crystal & space group & case & method & remark & result & measured \\
\hline
Na$_{2}$Mg$_{2}$SbAs & Pmma & (110) facet, 9.0 Å thick layer & DFT (PBEsol) & - & surface energy 0.56 J/m² & - \\
RhPt & P4/mmm & (110) surface, 5.8 Å film & DFT (PBE) & - & density of states within about 0.2 eV of the Fermi level 1.805 states/eV per atom & - \\
Ba$_{3}$GaN$_{3}$ & P6$_{3}$/m & (0001) facet, 5.7 Å thick layer & LAK & - & computed smallest direct gap 0.986 eV & - \\
PdPt$_{3}$Ge$_{2}$Si$_{2}$ & Pm & - & PET-OMat-S (machine-learned potential) & - & bulk modulus 149 GPa & - \\
alpha-PbO2-type GeO2 & Pbcn & - & DFT (r2SCAN) & - & volume 9.2 Å³ per atom & GeO2 (P42/mnm): volume 9.26 Å³/atom (diffraction) \\
Ru$_{2}$Ni$_{3}$PtAl$_{6}$ & Cm & - & DFT (PBEsol) & - & density of states within about 0.4 eV of the Fermi level 0.395 states/eV per atom; energy of mixing from RuNi2Al3 and RuPt2Al3 in the Cmmm structure 4.649 meV/atom & - \\
CdI2-type iridium ditelluride & - & (10$\bar{1}$0) facet, 10.2 Å thick layer & optB88-vdW & - & work function 4.84 eV & IrTe2 (P-3m1): work function 5.3 eV (single crystal, (001) face, 298 K, photoemission secondary-electron edge) \\
InGaPSb & P3m1 & (11-20) surface, 8.4 Å film & DFT (PBE) & - & electron affinity 3.86 eV & - \\
alpha-tin monosulfide & Pnma & (010) facet, 6.0 Å thick layer & DFT (LDA) & doubtful & electron affinity 4.46 eV & SnS (Pnma): electron affinity 3.65 eV (single crystal, 300 K, XPS and IPES) \\
Y3Ag2 & P4/mbm & - & DFT (PBE) & - & lowest optical phonon at the zone centre (negative if imaginary) 43.91 cm⁻¹ & - \\
Al2NP & R3m & neutral P-on-Al antisite (4-fold site), 28-atom cell, from the pure elements & PBEsol+D3(BJ) & doubtful: it includes the strain energy of another functional's geometry & formation energy 1.62 eV & - \\
Si$_{3}$Sn$_{2}$Ge & Cm & - & DFT (PBEsol) & - & energy of mixing from SiGe and SiSn in the Cm structure 3.875 meV/atom & - \\